Computed values

DFT (r2SCAN) run on FeIr8 (No. 139) finished: magnetic moment = 0.20 μB per atom
Eliashberg theory (on r²SCAN's linear response, with PBEsol's spin-orbit correction) run on MgAgSn (F-43m), spin-orbit: if heavy finished: superconducting critical temperature Tc from the isotropic Eliashberg equations = 0.0 K, anisotropic Migdal–Eliashberg critical temperature Tc (r²SCAN, SOC-corrected where applicable) = 0.0 K, electron-phonon coupling constant λ = 0.33, ω_log (r2SCAN, with any SOC correction) = 12.0 meV, r2SCAN electronic specific heat coefficient γ, including any spin-orbit correction = 3.21 mJ/(mol K²), λ × mean-squared phonon energy from r2SCAN (SOC correction included, if any) = 80 meV²
r²SCAN, from the optical spectrum run on LiNiSi (No. 62) finished: plasma frequency of the Drude term = 4.79 eV
DFT (r2SCAN) run on CoCu7Ga8Al8 (No. 216) finished: second-largest principal plasma energy ħω_p as a fraction of the largest = 1, solar absorption efficiency of a flat surface = 28 %, T_vis (daylight, 10 nm thick film) = 31 %, −ε′/ε″ (633 nm) = 0.46, reflectance at 633 nm = 57 %, 633 nm reflectivity contrast between light polarizations = 0 points
hybrid DFT (HSE06) run on gamma′-V2O5 finished: theoretical direct band gap = 3.31 eV [experiment: V2O5 (Pmmn): smallest direct gap = 2.3 eV (powder, diffuse reflectance)]
DFT (r2SCAN) run on Li4Au2InSn (P-4m2) finished: magnetic moment = 0.00 μB per atom
DFT (r2SCAN) run on (001) Tm4As3S3 surface (No. 99) finished: surface energy = 0.70 J/m^2
DFT (r2SCAN) run on SnGe3O8 (No. 71) finished: theoretical density = 6.40 g/cc, decomposition energy ΔEd (compound minus competing phases) = 41 meV/atom, cohesive energy per atom = 4.89 eV/atom
Boltzmann equation in PET-MAD, on a structure that the potential relaxed and DFT didn't run on NaTiWCo2As3 (No. 156), temperature: 300 finished: average κL at 300 K (MLIP, BTE) = 6.96 W m⁻¹ K⁻¹, lattice thermal conductivity along the most conductive direction at 300 K from the Boltzmann transport equation with a machine-learned potential = 9.88 W m⁻¹ K⁻¹, MLIP-BTE phonon thermal conductivity at 300 K, minimised over all directions = 1.13 W m⁻¹ K⁻¹, lattice thermal conductivity anisotropy ratio κ_max/κ_min at 300 K (BTE, machine-learned potential) = 8.76, average lattice thermal conductivity without isotope scattering at 300 K from the Boltzmann transport equation with a machine-learned interatomic potential = 7.00 W m⁻¹ K⁻¹, mean frequency-normalised phonon linewidth at 300 K from MLIP-based Boltzmann transport = 0.94 %
strained cells' levels (r²SCAN, without spin-orbit coupling) run on Sn3TeSe2 (No. 14), temperature: 600, bands: hse06, carriers: electrons, doping: 19 finished: electron DP constant = 4.3 eV
DFT (LDA) run on LiIn2S4 (No. 227) finished: elastic shear modulus = 11 GPa, E = 31 GPa
DFT (r2SCAN) run on BaLa2Si2O8 (C2/c) finished: atomic volume = 13.2 Å^3/atom
DFT (r2SCAN) run on Mg24Bi8N7 (Pm-3m) finished: bulk elastic modulus = 72 GPa
DFT (r2SCAN) run on Ca3Al2Ge3O12 (No. 5) finished: atomic volume = 11.9 Å^3/atom
r²SCAN+rVV10 run on Ba4PtBi2 (No. 122) finished: elastic shear modulus = 13 GPa, E = 35 GPa
G₀W₀@r²SCAN (with r²SCAN's spin-orbit coupling added) run on Mg4TeSe3 (No. 160) finished: theoretical lowest direct G₀W₀ quasiparticle gap including SOC = 3.12 eV, lowest direct bandgap relative to the fundamental bandgap (one-shot GW with spin-orbit interaction) = 0.00 eV
DFT (r2SCAN) run on Ca5Ge2N6 (C2/m) finished: theoretical density = 3.65 g/cc, cohesive energy per atom = 4.53 eV/atom
DFT (r2SCAN) run on Li5BN4 (No. 123) finished: max. atomic moment = 0.40 Bohr magnetons, saturation magnetisation μ_0M_s = 0.00 T, energetic preference for ferromagnetism over the lowest-lying alternative ordering = -17 meV per magnetic atom
hybrid DFT (HSE06) run on La2Be2SiO7 (No. 15) finished: atomic volume = 11.4 Å^3/atom
DFT (r2SCAN) run on Li6MgCl8 (No. 111) finished: theoretical density = 1.77 g/cc, decomposition energy ΔEd (compound minus competing phases) = 28 meV/atom, cohesive energy per atom = 3.50 eV/atom
DFT (r2SCAN) run on Ti5B4C3 (No. 166) finished: atomic volume = 9.4 Å^3/atom
Boltzmann equation in PET-MAD, on a structure that the potential relaxed and DFT didn't run on HgGa2SnAs4 (I-42m), temperature: 300, grain: 50 finished: off-diagonal share of the lattice thermal conductivity at 300 K in an MLIP-based BTE calculation = 1.52 %, four-phonon scattering rate normalized to the total rate for heat-carrying phonons at 300 K (BTE with MLP force constants) = 11.6 %, phonon MFP at 50% of cumulative κL at 300 K from the Boltzmann transport equation with an MLIP = 100.9 nm, MLIP lattice thermal conductivity in the a direction at 300 K from the phonon BTE = 6.32 W m⁻¹ K⁻¹, bb component of the lattice thermal conductivity tensor at 300 K (BTE with MLIP force constants) = 6.32 W m⁻¹ K⁻¹, c-axis lattice thermal conductivity at 300 K from the Boltzmann transport equation with a machine-learned potential = 5.19 W m⁻¹ K⁻¹
Meep, on r²SCAN with the gap of HSE06 run on LiBa4Ge2ON5 (No. 2) finished: polarization extinction ratio (PER) of the wire grid at 193 nm = 49.0 dB
DFT-PBEsol run on V2Be3Zn (P63/mmc), (10-10) surface finished: WF = 4.55 eV
DFT-PBEsol run on Ga3Ge2As2 (No. 8) finished: bulk elastic modulus = 64 GPa
r²SCAN, for the best-conducting or the mean polarisation run on Li2MgZnTi12N16 (No. 123) (remark: above a zero of ε1 at 1.51 eV that is too damped to count) finished: lowest plasmon resonance energy (max-conductivity or avg. polarization) = 12.22 eV
hybrid DFT (HSE06) run on Zn2GeSiSb4 (No. 82) finished: theoretical Eg = 0.73 eV
r²SCAN+U run on FeRh3O6 (No. 146) finished: formation energy = -1.14 eV/atom
AMSET without the carriers' screening of phonons (r²SCAN's bands fitted to HSE06's, with spin-orbit coupling) run on Sn5TeS4 (No. 9), temperature: 600, bands: hse06, carriers: holes, doping: 19 finished: μp at 600 K from AMSET = 8 cm²/(V s), hole mobility μh at 600 K along the second-highest-mobility axis (AMSET) = 7 cm²/(V s), relative contribution of polar optical phonons to hole scattering in the pure crystal at 600 K = 83 %, inverse hole lifetime due to polar phonons in the impurity-free crystal at 600 K = 174.1 per ps, hole mobility at p = 10¹⁹ cm⁻³ and 600 K (AMSET) = 7 cm²/(V s), hole conductivity σp from AMSET (10¹⁹ holes/cm³, 600 K) = 12 S/cm
Boltzmann equation in PET-MAD, on a structure that the potential relaxed and DFT didn't run on PbSnO3 (No. 186), temperature: 300 finished: average κL at 300 K (MLIP, BTE) = 5.71 W m⁻¹ K⁻¹, lattice thermal conductivity along the most conductive direction at 300 K from the Boltzmann transport equation with a machine-learned potential = 11.77 W m⁻¹ K⁻¹, MLIP-BTE phonon thermal conductivity at 300 K, minimised over all directions = 2.69 W m⁻¹ K⁻¹, lattice thermal conductivity anisotropy ratio κ_max/κ_min at 300 K (BTE, machine-learned potential) = 4.38, average lattice thermal conductivity without isotope scattering at 300 K from the Boltzmann transport equation with a machine-learned interatomic potential = 5.81 W m⁻¹ K⁻¹, mean frequency-normalised phonon linewidth at 300 K from MLIP-based Boltzmann transport = 3.04 %
DFT (r2SCAN) run on Mn3FeGe2 (No. 72) finished: max. atomic moment = 3.72 Bohr magnetons, saturation magnetisation μ_0M_s = 0.00 T, abs((N_↑ − N_↓)/(N_↑ + N_↓)) at EF = 0.00 %, energetic preference for ferromagnetism over the lowest-lying alternative ordering = -18 meV per magnetic atom
DFT (r2SCAN) run on Co2P (No. 225) finished: theoretical density = 7.43 g/cc, decomposition energy ΔEd (compound minus competing phases) = -95 meV/atom, cohesive energy per atom = 4.73 eV/atom, DOS at EF = 0.44 per eV per atom [experiment: Co2P (C23, Pnma): density = 7.5 g/cm³]